DFT results

CrVO4-type InPO4 [Cmcm] was studied in r2SCAN, where its volume equals 12 Å³/atom. As measured, InPO4 (Cmcm) has a volume of 11.75 Å³/atom (diffraction).
Within PBEsol, Re4Zn3Si5O6N10 [Pm, no. 6] is found to have a volume of 10 Å³/atom.
CoNi3Si8 [Pm-3m] was studied in r2SCAN, where its volume equals 13 Å³/atom.
Sm2CdPdO6 [P21/c] was studied in r2SCAN, where its volume equals 13 Å³/atom.
Within r2SCAN, Zr3CTe [Cmcm, no. 63] is found to have a volume of 19 Å³/atom.
Ti39N41 [P-3m1] was studied in r2SCAN, where its volume equals 9 Å³/atom.
AlCuCa [Pbcm, no. 57] was studied in r2SCAN, where its volume equals 20 Å³/atom.
Within r2SCAN+rVV10, Zn4CdHg3Se8 [P-4, no. 81] is found to have a volume of 25 Å³/atom.
Os4Re4HfScHo2 [P3m1, no. 156] was studied in r2SCAN, where its volume equals 17 Å³/atom.
Hf12O23 [P1, no. 1] was studied in r2SCAN, where its volume equals 12 Å³/atom.
Within r2SCAN+rVV10, AlGa5Ta2 [I-4m2, no. 119] is found to have a volume of 15 Å³/atom.
magnesium metagermanate [P-31c, no. 163] was studied in r2SCAN, where its volume equals 10 Å³/atom. Experimentally, MgGeO3 (C2/c) has a volume of 10.88 Å³/atom (293 K, diffraction).
Within r2SCAN, BeSrBaO3 [P2_1/c, no. 14] is found to have a volume of 16 Å³/atom.
Within r2SCAN, GaBeAgO3 [R3m, no. 160] is found to have a volume of 10 Å³/atom.
Ti3Sc2O9 [R-3c, no. 167] was studied in HSE06, where its volume equals 12 Å³/atom.
Pd4Mg3Sb [Im-3m, no. 229] was studied in r2SCAN, where its volume equals 16 Å³/atom.